DFT results

HSE06+D3 run on AgNCO [P2₁/m, #11], -1% biaxial strain in the (001) plane finished: lowest zone-center optical phonon frequency (negative if imaginary) = 38.72 cm^-1
spline MEAM (force field) run on BC8 Si, -1% biaxial strain in the (001) plane finished: mean atomic volume = 17 Å³ per atom; vs measured: unstrained Si (Ia-3): volume 18.26 Å³/atom (diffraction)
hybrid DFT (HSE06) run on KAgCdS₂ [P2/c, #13] finished: calculated minimum vertical band gap = 3.296 eV; vs measured: KAgCdS2 (alloy, P-3m1): band gap 1.92 eV (diffuse reflectance)
PET-OMAD-S (machine-learned potential) run on Pd₅Ag₃ [Cmmm, #65], +0.8% uniaxial strain along [010] finished: mean atomic volume = 15 Å³ per atom
PET-MAD-S 1.6 (machine-learned potential) run on BAl2PAs2 [I-4m2] finished: lowest zone-center optical phonon frequency (negative if imaginary) = 123.0 cm^-1
PET-OMat-S (machine-learned potential) run on AgAu₂Al [P6₃/mmc, #194] finished: formation energy = -0.2 eV/atom
DFT (r2SCAN) run on Al5P2As3 [I-4m2] finished: calculated minimum vertical band gap = 1.898 eV
optB88-vdW run on IrNiGe₄ [P4/mmm, #123] (remark: without LO-TO splitting) finished: ω_max(Γ) = 225 cm^-1
PET-MAD-S 1.6 (machine-learned potential) run on InGa3N4 [R3m] finished: mean atomic volume = 12 Å³ per atom
hybrid DFT (HSE06) run on CuNiH₃ [Pm3̄m, #221] finished: mean density of states in a window of roughly ±0.2 eV centred on EF = 0.115 states/eV per atom
EAM (force field) run on ZrTi₂Ag [P4/mmm, #123] finished: Voigt–Reuss–Hill shear modulus = 28.70 GPa, Young's modulus (Voigt–Reuss–Hill average) = 78.56 GPa, C11 = 132.4 GPa, C12 = 68.37 GPa, C13 = 96.81 GPa, C33 = 110.4 GPa
optB86b-vdW run on In₂ScAlO₆ [R3̄, #148] finished: calculated minimum vertical band gap = 2.518 eV
PET-OMat-S (machine-learned potential) run on w-BN [P6₃mc, #186], -1% biaxial strain in the (11-20) plane finished: strain energy = 3.643 meV per atom, mean in-plane stress σ∥ (positive = tensile) = -10.17 GPa
DFT-PBEsol run on RuCoPbO6 [P312] finished: bulk modulus B = 90 GPa
DFT (r2SCAN) run on Zn₄SnGeO₈ [F4̄3m, #216] finished: lowest zone-center optical phonon frequency (negative if imaginary) = 100.6 cm^-1, lattice thermal conductivity (κxx + κyy + κzz)/3 at 300 K = 7.594 W/(m K), isotopically pure lattice thermal conductivity κ_pure at 300 K, averaged over x, y and z = 7.692 W/(m K)
mBEEF run on AgCuCdSiTe4 [I-4], +1% biaxial strain in the (110) plane finished: strain energy = 1.196 meV per atom, mean in-plane stress σ∥ (positive = tensile) = 0.817 GPa